{"formula": "In3PAs2", "sg": "Imm2, no. 44", "case": "(100) face, 4.3 Å thin film", "xc": "LDA", "theoretical minimum direct band gap [eV]": 1.653, "measured": "bulk In3PAs2 (alloy, F-43m): band gap = 0.7 eV (0 K, transmission edge and photoluminescence)"}
{"formula": "Ra2TeF2", "sg": "I4/mmm, no. 139", "xc": "HSE12s", "theoretical minimum direct band gap [eV]": 3.306}
{"formula": "ZrOTe", "sg": "P4/nmm, no. 129", "xc": "PBEsol", "theoretical minimum direct band gap [eV]": 0.703}
{"formula": "AlB3N4", "sg": "R3m", "xc": "HSE06", "theoretical minimum direct band gap [eV]": 5.475}
{"formula": "Zr2TiO6", "sg": "P4_2/mnm, no. 136", "case": "(100) face, 9.5 Å thin film", "xc": "HSE06", "theoretical minimum direct band gap [eV]": 4.677}
{"formula": "RaCa2As2", "sg": "P-3m1", "xc": "r²SCAN", "theoretical minimum direct band gap [eV]": 1.832}
{"formula": "SrSeO4", "sg": "I41/a", "case": "(001) surface, 12.1 Å film", "xc": "HSE06", "theoretical minimum direct band gap [eV]": 5.775}
{"formula": "Li2O", "sg": "Pnma", "case": "(010) surface, 6.2 Å film", "xc": "optB88-vdW", "theoretical minimum direct band gap [eV]": 2.356}
{"formula": "TaPtAl", "sg": "F-43m", "xc": "HSE06", "theoretical minimum direct band gap [eV]": 1.210}
{"formula": "ordered Cd0.75Hg0.25O", "sg": "Pmn2_1, no. 31", "case": "(110) face, 9.6 Å thin film", "xc": "HSE06", "theoretical minimum direct band gap [eV]": 1.534}
{"formula": "Sc2In2GaN5", "sg": "Immm, no. 71", "case": "(010) face, 9.1 Å thin film", "xc": "HSE06", "theoretical minimum direct band gap [eV]": 1.919}
{"formula": "RhBr3", "sg": "C2/m", "case": "sheet, 3 layers", "xc": "HSE06+D3", "theoretical minimum direct band gap [eV]": 2.749}
{"formula": "AuHS", "sg": "Aem2, no. 39", "case": "nanosheet, 1 ML", "xc": "optB88-vdW", "theoretical minimum direct band gap [eV]": 2.515}
{"formula": "CdBr2", "sg": "P6_3mc, no. 186", "case": "nanosheet, 2L", "xc": "LDA", "theoretical minimum direct band gap [eV]": 2.956, "measured": "bulk CdBr2 (R-3m): band gap = 4.5 eV"}
{"formula": "Bi3AsSe3", "sg": "P2_1/m, no. 11", "case": "(010) face, 10.5 Å thin film", "xc": "HSE12s", "theoretical minimum direct band gap [eV]": 0.492}
{"formula": "Ag2PbBr4", "sg": "C2/m, no. 12", "case": "(110) face, 4.2 Å thin film", "xc": "HSE06", "theoretical minimum direct band gap [eV]": 2.585}
{"formula": "Mg2ZnS2Se", "sg": "Cmc21", "case": "(110) surface, 12.0 Å film", "xc": "HISS", "theoretical minimum direct band gap [eV]": 4.444}
{"formula": "SrMg2P2", "sg": "P-3m1, no. 164", "case": "(11-20) face, 12.8 Å thin film", "xc": "HSE06", "theoretical minimum direct band gap [eV]": 2.343}
{"formula": "Hf2Zr2TiSe10", "sg": "Cm, no. 8", "case": "nanosheet, 2L", "xc": "HSE06+D3", "theoretical minimum direct band gap [eV]": 0.924}
{"formula": "RbK2I3", "sg": "P-3m1, no. 164", "xc": "HSE06", "theoretical minimum direct band gap [eV]": 4.837}
{"formula": "Cd5SSeTe3", "sg": "Cm, no. 8", "case": "(010) face, 4.4 Å thin film", "xc": "TM", "theoretical minimum direct band gap [eV]": 2.167}
{"formula": "CaAgAsO4", "sg": "I-4, no. 82", "case": "(100) face, 8.4 Å thin film", "xc": "HSE06", "theoretical minimum direct band gap [eV]": 3.502}
{"formula": "Hg3ZnSe2Te2", "sg": "R3m, no. 160", "case": "(11-20) face, 8.8 Å thin film", "xc": "HISS", "theoretical minimum direct band gap [eV]": 1.764}
{"formula": "Sc3InN4", "sg": "Pmmn", "case": "(100) surface, 8.0 Å film", "xc": "HSE12", "theoretical minimum direct band gap [eV]": 0.749}
{"formula": "KBiSeTe", "sg": "R3m, no. 160", "case": "(11-20) face, 10.9 Å thin film", "xc": "HSE06", "theoretical minimum direct band gap [eV]": 1.775}
{"formula": "Cd3O2Cl2", "sg": "P2_1/c, no. 14", "case": "(001) face, 6.0 Å thin film", "xc": "HSE06", "theoretical minimum direct band gap [eV]": 3.069}
{"formula": "BaBi2O6", "sg": "Fddd", "case": "(010) surface, 8.1 Å film", "xc": "HSEsol", "theoretical minimum direct band gap [eV]": 2.892, "measured": "bulk BaBi2O6 (P-31m): optical gap = 1.93 eV (diffuse reflectance)"}
{"formula": "BaAu2GeTe4", "sg": "I222, no. 23", "xc": "r²SCAN", "remark": "doubtful: the gap is so narrow that the bands may be crossed or inverted", "theoretical minimum direct band gap [eV]": 0.115}
{"formula": "Ca2MgAsSb", "sg": "Cmc2_1, no. 36", "case": "(100) face, 4.4 Å thin film", "xc": "HSE06", "theoretical minimum direct band gap [eV]": 1.020}
{"formula": "Rb2MoO2S2", "sg": "C2/c", "case": "(001) surface, 12.7 Å film", "xc": "sX-LDA", "theoretical minimum direct band gap [eV]": 2.963}
{"formula": "PbSnSSe", "sg": "P2_1/m, no. 11", "xc": "HSE12s", "theoretical minimum direct band gap [eV]": 0.888}
{"formula": "LiCl", "sg": "P6_3/mmc, no. 194", "xc": "HSE06", "theoretical minimum direct band gap [eV]": 7.780, "measured": "LiCl (NaCl structure, Fm-3m): band gap = 9.5 eV (approximate value)"}